{"compound": "MnAuSi2", "space_group": "C2/m", "method": "r2SCAN", "calculated VBM–CBM gap [eV]": 0.00}
{"compound": "SrZr2NbN5", "space_group": "P21/c", "method": "r2SCAN", "calculated VBM–CBM gap [eV]": 0.99}
{"compound": "Ru2O3(SO3)", "space_group": "P-1", "method": "r²SCAN+rVV10", "calculated VBM–CBM gap [eV]": 0.10}
{"compound": "As2Se3", "space_group": "C2/m", "method": "HSE06", "calculated VBM–CBM gap [eV]": 1.05, "lab value": "As2Se3 (P21/c): band gap 1.99 eV (an indirect gap, at 10 K, by electroabsorption, on a single crystal)"}
{"compound": "RhO", "space_group": "R-3m", "method": "r2SCAN", "calculated VBM–CBM gap [eV]": 0.00}
{"compound": "In(NO3)3", "space_group": "R-3c", "method": "HSE06", "calculated VBM–CBM gap [eV]": 5.30}
{"compound": "InRhTiO5", "space_group": "P21/c", "method": "r2SCAN", "calculated VBM–CBM gap [eV]": 1.50}
{"compound": "In2SiTe5", "space_group": "C2", "method": "HSE06", "calculated VBM–CBM gap [eV]": 1.19}
{"compound": "GaHf2O4", "space_group": "Cm", "method": "r2SCAN", "calculated VBM–CBM gap [eV]": 0.00}
{"compound": "Sc3RhB2", "space_group": "Pbcm", "method": "r2SCAN", "calculated VBM–CBM gap [eV]": 0.00}
{"compound": "PdNbO4", "space_group": "P2/c", "method": "r2SCAN", "calculated VBM–CBM gap [eV]": 0.28}
{"compound": "Lu3MgZrN5", "space_group": "P3m1", "method": "HSE06", "calculated VBM–CBM gap [eV]": 1.67}